Cr5F12 (P-1) by r2SCAN => theoretical band gap 1.10 eV
BeHgF4 (I4_1/amd) by r²SCAN+rVV10 => energy of formation -2.57 eV/atom
VMn2O5 (C2/c) by r²SCAN+U => lead of parallel spins over the best other order -12 meV per magnetic atom
LaNaS2 (R-3m) by HSE06 => theoretical least direct gap 3.82 eV
VAlO4 (I-4) by r2SCAN => density 1.93 g/cm³, energy above competing phases 39 meV/atom, cohesive energy 6.09 eV/atom
PdNiRb2F6 (R-3m) by r²SCAN+U => energy of formation -2.40 eV/atom
POI3 (C2) by HSE06 => theoretical band gap 2.02 eV
NpRbCs2O5 (Cmcm) by r2SCAN => density 5.73 g/cm³, energy above competing phases 35 meV/atom, cohesive energy 4.64 eV/atom
Cr2La4Ca3N8 (C2/m) by r2SCAN => energy of formation -1.23 eV/atom
Mn4KAsSe3 (Amm2) by HSE06 => theoretical band gap 2.44 eV
EuLuO4H2 (P2_1/m) by r²SCAN+rVV10 => density 7.47 g/cm³, energy above competing phases 7 meV/atom, cohesive energy 5.55 eV/atom
NbTaS (P4/nmm) by r2SCAN => density 9.79 g/cm³, energy above competing phases 8 meV/atom, cohesive energy 6.55 eV/atom, states at Fermi level 0.64 per eV per atom
B2 RuHf (Pm-3m) by r2SCAN => shear modulus 109 GPa, Young's modulus 278 GPa
Fe2MnSe4 (I222), transition: Curie by r²SCAN linear response => Curie-Weiss temperature by linear response -1798 K
Au3Rb2 (Immm) by PBE => energy of formation -0.31 eV/atom
NiTi2P2 (Pmc2_1) by PBEsol => net moment 0.00 μB/atom
Rb2PdI2Br4 (I4/mmm) by HSE06 => theoretical band gap 0.61 eV
OsNbSb (F-43m) by r2SCAN => volume 19.9 Å³/atom
Mn4Be3As2Te4 (P-4m2) by r²SCAN+rVV10 => volume 22.2 Å³/atom
ZnPdFe2Mn2 (Cm) by r2SCAN => theoretical band gap 0.00 eV
Ir3CaSr2 (P6_3/mmc) by r2SCAN => volume 21.6 Å³/atom
ScCN2Cl (Pmma) by HSE06 => theoretical band gap 3.59 eV
Ir7V9 (I4/mmm) by PBE => density 13.47 g/cm³, energy above competing phases 102 meV/atom, cohesive energy 6.66 eV/atom, states at Fermi level 1.20 per eV per atom
MnCoCs2O4 (I-4) by r2SCAN => energy of formation -1.67 eV/atom
Sr2BN2Br (R-3m) by PBE => energy of formation -1.40 eV/atom
TlMgY (P6_3mc) by r2SCAN => net moment 0.00 μB/atom
CoLiAs (P-62m) by r2SCAN => volume 13.2 Å³/atom
NaMn2O3(OH) (P-1) by r²SCAN+U+rVV10 => largest atomic moment 3.31 μB, magnetisation 0.00 T, lead of parallel spins over the best other order -41 meV per magnetic atom
BaMnBiSb (I4/mmm) by r2SCAN => theoretical band gap 0.00 eV
tetragonal KN3 (I4/mcm) by r2SCAN => volume 16.3 Å³/atom; vs experimental value: volume 16.62 Å³/atom (diffraction)
GdScTa2B6 (Pm) by r2SCAN => density 8.94 g/cm³, cohesive energy 6.88 eV/atom, states at Fermi level 0.22 per eV per atom
K3CoO4 (Pmmm), species: O2, start: crystal by r²SCAN+U (remark: the crystal is unstable) => energy to give off O2 -6.21 eV per molecule